{"formula": "SnSiO4", "sg": "P312", "case": "-3% biaxial strain in the (0001) plane", "xc": "rigid-ion Morse (force field)", "volume [Å³/atom]": 19}
{"formula": "La₅V₂O₁₂", "sg": "C2/m, monoclinic", "case": "spins ferromagnetic", "xc": "PBEsol", "magnetic moment [μB/atom]": 0.1}
{"formula": "La₂HfRh₄Ge₃", "sg": "P4̄m2, tetragonal", "case": "-2% biaxial strain in the (100) plane", "xc": "r2SCAN", "volume [Å³/atom]": 19}
{"formula": "Cu₃Sn₂Sb", "sg": "P4/mmm, tetragonal", "xc": "OFR2", "formation energy [eV/atom]": 0.3}
{"formula": "NaRuO3", "sg": "R-3m", "xc": "r2SCAN", "formation energy [eV/atom]": -1.3}
{"formula": "AlNb3", "sg": "Immm", "xc": "MACE-MPA-0 (machine-learned potential)", "bulk modulus [GPa]": 165, "experimental value": "AlNb3 (Pm-3n): bulk modulus = 177 GPa (powder)"}
{"formula": "ordered Mg₀.₅Hg₀.₅Se", "sg": "I4̄2d, tetragonal", "xc": "r2SCAN", "volume [Å³/atom]": 28}
{"formula": "CaScZn₂Ge₂", "sg": "P3̄m1, trigonal", "xc": "PBEsol", "density of states within about 0.2 eV of the Fermi level [states/eV per atom]": 0.364}